tetragonal diplatinum silicide in I4/mmm, #139, -0.5% isotropic strain within the (001) plane by DFT (PBE) → mean density of states in a window of roughly ±0.2 eV centred on EF 0.241 states/eV per atom, average vF 10.84 10⁵ m/s, strain energy Es 0.762 meV/atom, mean in-plane stress σ∥ (positive = tensile) -1.653 GPa
fluorite-type niobium dihydride by r2SCAN meta-GGA → mean density of states in a window of roughly ±0.2 eV centred on EF 0.318 states/eV per atom, average vF 5.664 10⁵ m/s, orientationally averaged unscreened plasma frequency 6.065 eV, product of resistivity and electron mean free path, averaged over directions 8.147 10⁻¹⁶ Ω m²
cubic InLi2Mg in Fm-3m, #225 by DFT (PBEsol) → mean density of states in a window of roughly ±0.2 eV centred on EF 0.300 states/eV per atom, average vF 10.12 10⁵ m/s, Hill-averaged shear modulus GH 23.48 GPa, isotropic Young's modulus in the Voigt–Reuss–Hill (VRH) scheme 57.01 GPa, C11 45.00 GPa, C12 27.34 GPa
β-lithium aluminide by WC → mean density of states in a window of roughly ±0.2 eV centred on EF 0.175 states/eV per atom, average vF 5.494 10⁵ m/s
cubic LaPt2 in Fd-3m, #227, at the lattice parameters of Mg2La by DFT-LDA (remark: doubtful) → mean density of states in a window of roughly ±0.2 eV centred on EF 0.465 states/eV per atom
CsCl-type nickel monoaluminide by DFT-LDA → mean density of states in a window of roughly ±0.2 eV centred on EF 0.395 states/eV per atom, average vF 7.273 10⁵ m/s, Hill-averaged shear modulus GH 82.35 GPa, isotropic Young's modulus in the Voigt–Reuss–Hill (VRH) scheme 215.4 GPa, C11 239.4 GPa, C12 160.6 GPa [lab value: shear modulus = 76 GPa, Young's modulus = 206 GPa (B2), C11 = 204.6 GPa (single crystal), C12 = 143 GPa (B2, single crystal, 298 K)]
cubic niobium-three-tin by DFT (PBEsol) → mean density of states in a window of roughly ±0.2 eV centred on EF 1.420 states/eV per atom
tetragonal RuLaSi in P4/nmm, #129 by PW91 → mean density of states in a window of roughly ±0.2 eV centred on EF 0.727 states/eV per atom